Calculated properties

According to WC, HfRuTe [F-43m, #216] has a ν (Hill average) of 0.323, a polycrystalline P-wave velocity of 4.603 km s⁻¹, a transverse sound velocity vt of the polycrystalline aggregate of 2.353 km s⁻¹ and a θD from elastic constants of 286.9 K.
According to DFT-PBEsol, Sc6Sn2C [Fm-3m] has a ν (Hill average) of 0.245, a polycrystalline P-wave velocity of 5.580 km s⁻¹, a transverse sound velocity vt of the polycrystalline aggregate of 3.242 km s⁻¹ and a θD from elastic constants of 394.7 K.
According to DFT-PBEsol, Br6Cs2IrK [Fm-3m, #225] has a ν (Hill average) of 0.307, a polycrystalline P-wave velocity of 2.447 km s⁻¹, a transverse sound velocity vt of the polycrystalline aggregate of 1.291 km s⁻¹ and a θD from elastic constants of 132.7 K.
According to DFT-PBEsol, Fe2Nb [I4/mmm, #139] has a ν (Hill average) of 0.344, a polycrystalline P-wave velocity of 5.925 km s⁻¹, a transverse sound velocity vt of the polycrystalline aggregate of 2.890 km s⁻¹ and a θD from elastic constants of 410.0 K.
At the DFT-PBEsol level, PdSiV6 [Pm-3, #200] shows a ν (Hill average) of 0.320, a polycrystalline P-wave velocity of 6.838 km s⁻¹, a transverse sound velocity vt of the polycrystalline aggregate of 3.517 km s⁻¹ and a θD from elastic constants of 498.7 K.
According to hybrid DFT (HSE06), AlFeHfIr [F-43m, #216] has a ν (Hill average) of 0.231, a polycrystalline P-wave velocity of 5.575 km s⁻¹, a transverse sound velocity vt of the polycrystalline aggregate of 3.298 km s⁻¹ and a θD from elastic constants of 445.8 K.
Experiment gives Pb (Fm-3m) a Poisson's ratio of 0.44 (polycrystal, 295 K), a longitudinal speed of sound of 1.96 km/s (298 K), a transverse speed of sound of 0.7 km/s (isotropic) and a Debye temperature of 88 K (approximate value). At the DFT (LDA) level, fcc Pb shows a ν (Hill average) of 0.387, a polycrystalline P-wave velocity of 2.419 km s⁻¹, a transverse sound velocity vt of the polycrystalline aggregate of 1.039 km s⁻¹ and a θD from elastic constants of 113.9 K.
According to DFT-PBEsol, WVSiN [Pmm2] has a ν (Hill average) of 0.325, a polycrystalline P-wave velocity of 6.336 km s⁻¹, a transverse sound velocity vt of the polycrystalline aggregate of 3.230 km s⁻¹ and a θD from elastic constants of 471.0 K.
At the DFT (r2SCAN) level, Ti3SnC [Pm-3m] shows a ν (Hill average) of 0.436, a polycrystalline P-wave velocity of 5.574 km s⁻¹, a transverse sound velocity vt of the polycrystalline aggregate of 1.873 km s⁻¹ and a θD from elastic constants of 256.2 K.
According to SOGGA, HV2 [C222, #21] has a ν (Hill average) of 0.402, a polycrystalline P-wave velocity of 6.587 km s⁻¹, a transverse sound velocity vt of the polycrystalline aggregate of 2.667 km s⁻¹ and a θD from elastic constants of 425.2 K.
According to DFT (r2SCAN), antiperovskite La3InO [Pm-3m] has a ν (Hill average) of 0.260, a polycrystalline P-wave velocity of 4.230 km s⁻¹, a transverse sound velocity vt of the polycrystalline aggregate of 2.409 km s⁻¹ and a θD from elastic constants of 268.2 K.
At the DFT-PBEsol level, IrNbSi [F-43m, #216] shows a ν (Hill average) of 0.324, a polycrystalline P-wave velocity of 5.767 km s⁻¹, a transverse sound velocity vt of the polycrystalline aggregate of 2.946 km s⁻¹ and a θD from elastic constants of 381.9 K.
According to DFT-PBEsol, F6MnSn [Fm-3m, #225] (remark: not the ground state) has a ν (Hill average) of 0.339, a polycrystalline P-wave velocity of 5.704 km s⁻¹, a transverse sound velocity vt of the polycrystalline aggregate of 2.817 km s⁻¹ and a θD from elastic constants of 368.2 K.
According to SOGGA11, BNbO4 [F-43m, #216] has a ν (Hill average) of 0.376, a polycrystalline P-wave velocity of 8.492 km s⁻¹, a transverse sound velocity vt of the polycrystalline aggregate of 3.788 km s⁻¹ and a θD from elastic constants of 482.5 K.
At the hybrid DFT (HSE06) level, HfInMgPd [F-43m, #216] shows a ν (Hill average) of 0.368.
At the hybrid DFT (HSE06) level, Cu4LiTi [F-43m, #216] shows a ν (Hill average) of 0.291, a polycrystalline P-wave velocity of 5.211 km s⁻¹, a transverse sound velocity vt of the polycrystalline aggregate of 2.831 km s⁻¹ and a θD from elastic constants of 395.6 K.